With HSE06+D3, we obtain for trigonal BiTeBr (bismuth tellurobromide) in P3m1, trigonal a calculated direct band gap of 1.59 eV, a calculated E_gap with SO coupling of 0.49 eV, a D_calc of 7.00 g/cm3 and a signed distance to the hull of all other phases (positive above) of -22 meV/atom. Experimentally, it has a smallest direct gap of 0.59 eV (absorption edge), a band gap of 0.6 eV (polar trigonal layered, optical spectroscopy) and a density of 6.65 g/cm³.

With HSE06 hybrid DFT, we obtain for orthorhombic SrSi₂O₂N₂ in Cmc2₁, orthorhombic a calculated direct band gap of 5.49 eV. In the lab, SrSi2O2N2 (P1) shows a band gap of 5.88 eV.

With HSE06 hybrid DFT, we obtain for monoclinic LiAuF₄ (lithium tetrafluoroaurate) in C2/m, monoclinic a calculated direct band gap of 4.46 eV, a D_calc of 5.74 g/cm3 and a signed distance to the hull of all other phases (positive above) of 24 meV/atom.

With HSE06 hybrid DFT, we obtain for orthorhombic HSi₃O₅F in Ama2, orthorhombic a calculated direct band gap of 8.14 eV.

With r2SCAN meta-GGA, we obtain for orthorhombic Sb₂S₃ (antimony trisulfide) in Pnn2, orthorhombic a calculated direct band gap of 1.87 eV. Measurements on Sb2S3 (Pnma) find a smallest direct gap of 1.72 eV (single crystal, direct, optical absorption).

With r2SCANh, we obtain for trigonal CaGa₄N₄ in P-3m1, trigonal a calculated direct band gap of 2.33 eV, a D_calc of 5.59 g/cm3 and a signed distance to the hull of all other phases (positive above) of 65 meV/atom.

Calculations on orthorhombic LiNbN₂ in Fdd2, orthorhombic with r2SCAN meta-GGA yield a calculated direct band gap of 1.20 eV.

With r2SCAN+U, we obtain for tetragonal CoO₂ (cobalt dioxide) in I-42d, tetragonal a calculated direct band gap of 1.71 eV.